{"compound": "TaMoRe2", "space_group": "Fm-3m", "method": "r²SCAN", "formation energy [eV per atom]": -0.2}
{"compound": "LuS2", "space_group": "P-1", "method": "r²SCAN", "density [g/cm³]": 5.95, "cohesive energy [eV/atom]": 5.31}
{"compound": "NaSnN", "space_group": "P6_3mc, #186", "method": "r2SCAN+rVV10", "formation energy [eV per atom]": -0.2}
{"compound": "HgS", "space_group": "C2/c", "system": "(100) surface", "method": "r²SCAN", "surface energy [J/m²]": 0.1}
{"compound": "Na2PtGe3", "space_group": "P6_3/mmc, #194", "method": "r²SCAN", "net magnetic moment [μB per atom]": 0.0}
{"compound": "Ti4Be5Si3", "space_group": "P2, #3", "method": "r²SCAN", "net magnetic moment [μB per atom]": 0.0}
{"compound": "(ClF2)(PF6)", "space_group": "P-1", "method": "r2SCAN+rVV10", "density [g/cm³]": 2.86, "energy above competing phases [meV/atom]": -5, "cohesive energy [eV/atom]": 3.19}
{"compound": "LiSi11B6", "space_group": "Cmce", "method": "r²SCAN", "shear modulus [GPa]": 78, "Young's modulus [GPa]": 189}
{"compound": "ZnIn22SnO32", "space_group": "R3m, #160", "method": "r2SCAN+rVV10", "formation energy [eV per atom]": -1.7}
{"compound": "Nb3As2Te2", "space_group": "P-3m1, #164", "method": "linear response in r2SCAN", "electron-phonon coupling λ": 0.81}
{"compound": "CaCeP2", "space_group": "I41/amd", "system": "wavelength: 850, thickness: 1500, diameter: 20, bias: 2, gap: HSE06, bands: hse06", "method": "a photodiode's simulation (drift-diffusion, with HSE06's gap and carriers and r2SCAN's spectrum)", "photodiode bandwidth [GHz]": 3.07, "quantum efficiency at 850 nm [%]": 100, "bandwidth-efficiency product [GHz]": 3.07, "saturation current density [A/cm²]": 363.7}
{"compound": "ScO(311) surface", "space_group": "Fm-3m, #225", "method": "r²SCAN", "work function [eV]": 2.9}
{"compound": "CsNi2Te2", "space_group": "I4/mmm", "method": "r²SCAN", "plasma frequency along a [eV]": 3.65, "plasma frequency along b [eV]": 3.65, "plasma frequency along c [eV]": 0.39}
{"compound": "Tl2GeTe4", "space_group": "Pnma, #62", "system": "element: Tl", "method": "r2SCAN+rVV10, harmonic", "lowest optical phonon at Γ (negative if imaginary) by r2SCAN [cm⁻¹]": 11, "highest phonon at Γ without the LO shift by r2SCAN [cm⁻¹]": 233, "lowest phonon among the waves that double the cell (negative if imaginary) by r2SCAN [cm⁻¹]": 11, "most imaginary phonon (negative, or 0 if there is none) by r2SCAN [cm⁻¹]": 0, "top of the phonon spectrum by r2SCAN [cm⁻¹]": 233, "mean phonon frequency by r2SCAN [cm⁻¹]": 83}
{"compound": "K2GeH3", "space_group": "P3m1, #156", "method": "r²SCAN", "contrast of the reflectance between polarisations at 555 nm [points]": 32}
{"compound": "LuTaO4", "space_group": "I4_1md, #109", "measured": "LuTaO4 (M'-type fergusonite, P2/a, P2/c): static permittivity = 16.2 (ceramic, 300 K, infrared reflectivity fit)", "method": "HSE", "static dielectric constant": 44}